We ran HSE06@PBE on SbBN2 (space group P-3m1) and found that its calculated band gap is 2.35 eV.
When Mo1 S1 Se1 (space group P$\bar{3}$m1) (ε = -1.5% along [11$\bar{2}$0], all other strain components zero) is calculated with HSE06@PBE, the calculated smallest direct gap is 1.285 eV.
We ran DFT (PBEsol) on intermetallic IrRhPd$_{2}$ (space group C2/m) and found that its lattice constant a is 8.983 Å, its lattice constant b is 2.713 Å, its lattice constant c is 4.699 Å, its density is 14.96 g/cm³, its mean distance to the nearest neighbour is 2.698 Å and its β of the conventional cell is 100.0 °.
We ran GFN1-xTB (tight binding) on zinc-blende AlP (space group F$\bar{4}$3m) (uniaxial strain ε = -0.75% along [001]) and found that its volume is 21.4 Å³/atom.
When N2 S2 Si1 V2 (space group P$\bar{6}$m2) is calculated with DFT (PBEsol), the lowest optical phonon at the zone centre (negative if imaginary) is 154.6 cm⁻¹.
We ran DFT (PBEsol) on intermetallic CoIr$_{2}$ (space group P$\bar{3}$m1) and found that its net magnetic moment is 0.52 μB/atom.
When yttrium scandium nitride (Y$_{3}$Sc$_{4}$N$_{7}$) (space group Cm) (-2% biaxial strain parallel to (001)) is calculated with r2SCAN meta-GGA, the longest distance from Y to its first shell of neighbours is 2.404 Å and the strain normal to the (001) plane is 0.977 %.
When titanium oxide (TiO$_{2}$) (space group Pca2$_{1}$) (at a pressure of 10 GPa) is calculated with SCAN (remark: doubtful: it includes the strain energy of another functional's geometry), the enthalpy relative to the P21/c structure is 30.08 meV/atom.
We ran DFT-LDA on ordered Ta$_{0.5}$Nb$_{0.5}$N (space group Pmm2) (at a pressure of 15 GPa) and found that its volume is 10.1 Å³/atom.
When 21R-ZnS (space group R3m) (initially R3m, polymorph 1) is calculated with DFT-LDA (remark: doubtful: it includes the strain energy of another functional's geometry), the formation energy is -0.88 eV/atom. In the lab, ZnS (F-43m) shows a formation enthalpy of -205.98 kJ/mol (298 K, more stable of two crystalline forms).
When ordered Ta$_{0.5}$Nb$_{0.5}$Mo (space group P2/m) is calculated with SevenNet-l3i5 (machine-learned potential), the formation energy is -0.12 eV/atom.
When ordered W$_{0.125}$Mo$_{0.875}$N (space group Cm) (at a pressure of 9 GPa) is calculated with r2SCAN meta-GGA, the density of states within about 0.4 eV of the Fermi level is 0.374 states/eV per atom.
When N1 Nb1 Si1 V1 (space group R3m) (at a pressure of 1.5 GPa) is calculated with r2SCAN meta-GGA, the change in volume is -0.785 %.
We ran PBE+D3(BJ) on ordered W$_{0.25}$Mo$_{0.75}$S$_{2}$ (space group P$\bar{6}$m2) (biaxially strained by +1% in the (0001) plane, cell otherwise fixed) and found that its mean distance to the nearest neighbour is 2.408 Å, its shortest distance from W to its first shell of neighbours is 2.413 Å and its longest distance from W to its first shell of neighbours is 2.413 Å.
When Na2 O4 Se1 (space group Fddd) (uniaxial strain ε = +2.4% along [001]) is calculated with DFT (PBE), the longest distance from O to its first shell of neighbours is 1.677 Å and the mean transverse strain is -0.538 %.
We ran AM05 on intermetallic Ru$_{5}$Rh (space group P$\bar{3}$m1) (+2.4% biaxial strain parallel to (0001)) and found that its density of states within about 0.4 eV of the Fermi level is 0.925 states/eV per atom, its energy relative to the unstrained cell is 31.95 meV/atom and its mean in-plane stress, positive in tension is 14.73 GPa.
When ordered Mg$_{0.25}$Hg$_{0.5}$Zn$_{0.25}$Te (space group Pmm2) is calculated with DFT (PBEsol), the bulk modulus is 42 GPa.
When hcp Ag is calculated with PW91, the density of states within about 0.2 eV of the Fermi level is 0.281 states/eV per atom.
We ran DFT (PBEsol) on rhombohedral In$_{2}$O$_{3}$ (remark: without LO-TO splitting) and found that its highest zone-center phonon frequency is 589 cm-1. When it is measured, the highest zone-centre phonon is 590 cm⁻¹ (the highest Raman-active mode, of Eg symmetry, at room temperature, by Raman scattering, on a powder).
We ran DFT (PBE) on ordered Si$_{0.125}$Ge$_{0.875}$ (space group Pmm2) and found that its volume is 23.5 Å³/atom.
We ran rev-vdW-DF2 on tungsten molybdenum tantalum sulfide (W$_{2}$MoTaS$_{8}$) (space group P$\bar{6}$m2) (remark: doubtful) and found that its density of states within about 0.4 eV of the Fermi level is 0.173 states/eV per atom.
When AuIn (space group P4/mmm) (+2% uniaxial strain along [001]) is calculated with revPBE+D3(BJ) (remark: doubtful), the mean Fermi velocity is 12.27 10⁵ m/s.
We ran PW91 on C15 SrAl$_{2}$ and found that its formation energy is -0.34 eV/atom.
We ran r2SCAN meta-GGA on C2 N3 Ti5 (space group C2/m) (+1% biaxial strain parallel to (001)) and found that its longest distance from C to its first shell of neighbours is 2.157 Å and its strain normal to the (001) plane is -0.472 %.